With DFT (r2SCAN), we obtain for orthorhombic CdCsAsS3 (space group Ama2) a volume per atom of 29 Å^3/atom. As measured, CdCsAsS3 (P21/c) has a volume of 29.41 Å³/atom (296 K, diffraction). With r2SCAN+U, we obtain for orthorhombic FeCoSiO4 (space group Cmc2_1) a ρ_calc of 4.78 g/cc and an E_hull (compound itself excluded from the hull) of 44 meV atom⁻¹. Calculations on rhombohedral IrIn6O12 (space group R-3) with DFT (r2SCAN) yield a volume per atom of 12 Å^3/atom. Calculations on monoclinic AuAtO2 (space group C2/m) with r2SCAN+D4 yield a calculated band gap of 0.0 eV. Calculations on KPdF3 (space group I4/mcm) with hybrid DFT (HSE06) yield a magnetization M of 0.0 μB per atom. With r2SCAN+U, we obtain for KMn4NCl6 (space group P-421m) a formation energy of -1.4 eV per atom. Calculations on V2O5 (space group I213) with DFT (r2SCAN) yield a formation energy of -2.4 eV per atom. In the lab, V2O5 (Pmmn) shows a formation enthalpy of -373 kcal/mol, or -2.31 eV/atom (298 K). With DFT (r2SCAN), we obtain for monoclinic MnLi2F5 (space group C2/c) a current spin polarization P (maximized over direction) of 0.0 %, a maximum altermagnetic splitting ΔE_max of 0.00 eV, an average altermagnetic spin splitting of 0.000 eV and a stabilization energy of the best altermagnetic state over the best non-altermagnetic state of -0.5 meV per magnetic atom. Calculations on MgGa2Se4 (space group I-4) with HSEsol yield a calculated band gap of 2.9 eV. Experimentally, it has a band gap of 2.96 eV (defect chalcopyrite-like, tetragonal, powder, 300 K, UV-Vis-NIR diffuse reflectance). Calculations on LiCo2Mn3O8 (space group C2/m) (double counting: following, kelvin: 600) with PBEsol+DMFT at 600 K yield a proportion of states on the magnetic ions at the poorer edge of the DMFT band gap, defined as 0 if the gap is absent or set by a broad band of 8 %. With DFT (r2SCAN), we obtain for CdClF (space group Pmn21) a calculated smallest direct band-gap energy E_g,dir of 3.28 eV. Calculations on tetragonal NaHF2 (space group I4/m) (NM calculation) with DFT-PBE yield a formation energy of -2.2 eV per atom. When NaHF2 (R-3m) is measured, the formation enthalpy is -920.5 kJ/mol (298.15 K, evaluated thermochemical table). With hybrid DFT (HSE06), we obtain for LiLaSiO4 (space group P21/c) a calculated band gap of 6.7 eV. Calculations on LaAuCdAs2 (space group P3m1) with hybrid DFT (HSE06) yield a calculated band gap of 0.3 eV. With r2SCAN+U, we obtain for AgMnF3 (space group R-3c) a volume per atom of 14 Å^3/atom. With DFT (r2SCAN), we obtain for tetragonal TiMnK2Se4 (space group I-4) a ρ_calc of 3.35 g/cc and an atomization energy per atom of 3.75 eV per atom. With GW (G₀W₀@r2SCAN), we obtain for rhombohedral CdSrO2 (space group R-3m) a calculated band gap of 3.4 eV. Calculations on monoclinic FeLi3N2 (space group Pm) with DFT (r2SCAN) yield a ρ_calc of 3.19 g/cc and an atomization energy per atom of 3.66 eV per atom. Calculations on monoclinic RhLiTe4 (space group P2_1/c) with DFT (r2SCAN) yield a magnetization M of 0.0 μB per atom. With r2SCAN+rVV10, we obtain for monoclinic BiBaTeS2 (space group P2_1) a ρ_calc of 5.96 g/cc, an E_hull (compound itself excluded from the hull) of 63 meV atom⁻¹, an atomization energy per atom of 3.83 eV per atom and a D(E_F) of 0.22 per eV per atom. With DFT (r2SCAN), we obtain for orthorhombic HgMn (space group Pnma) a ρ_calc of 11.50 g/cc, an E_hull (compound itself excluded from the hull) of 90 meV atom⁻¹, an atomization energy per atom of 1.76 eV per atom and a D(E_F) of 0.40 per eV per atom. Calculations on monoclinic SnBaS2 (space group P2_1/c) with DFT-PBE yield a volume per atom of 30 Å^3/atom. In experiments on it, the volume is 28.57 Å³/atom (diffraction). Calculations on SmCd3 (space group Pm-3m) with anisotropic Eliashberg theory in r2SCAN yield a superconducting transition temperature from anisotropic Eliashberg theory with the r2SCAN functional of 4.0 K. Calculations on rhombohedral perovskite AlPrO3 with DFT (r2SCAN) yield a formation energy of -3.6 eV per atom. Calculations on Cd2Si2SbAs3 (space group C2) with r2SCAN+rVV10 yield a volume per atom of 25 Å^3/atom. With an optimally tuned hybrid (PBE-based), we obtain for monoclinic PdCs2Se4 (space group C2/m) a tuned fraction of short-range exact exchange of 29.9 % and a spread Ω of the Wannier function used in the optimal tuning of 3.12 Å². With DFT-PBE, we obtain for tetragonal CrHS2 (space group I4_1md) a magnetization M of 0.8 μB per atom. With r2SCAN+rVV10, we obtain for monoclinic PbO2H2 (space group Cc) a ρ_calc of 6.85 g/cc and an atomization energy per atom of 3.79 eV per atom. When PbO2H2 (phase not stated) is measured, the density is 5.69 g/cm³. Calculations on Ca2Co11Ni6 (space group R-3m) with DFT (r2SCAN) yield a formation energy of 0.0 eV per atom. With r2SCAN+U, we obtain for monoclinic Ti3Li4O8 (space group C2) a calculated band gap of 3.5 eV. With DFT-PBE, we obtain for tetragonal InAg5Tm2 (space group I4_1/amd) (NM calculation) a volume per atom of 21 Å^3/atom. Calculations on tetragonal GaInSiS4 (space group I-4) with DFT (r2SCAN) yield a ρ_calc of 3.14 g/cc, an E_hull (compound itself excluded from the hull) of 48 meV atom⁻¹ and an atomization energy per atom of 3.80 eV per atom.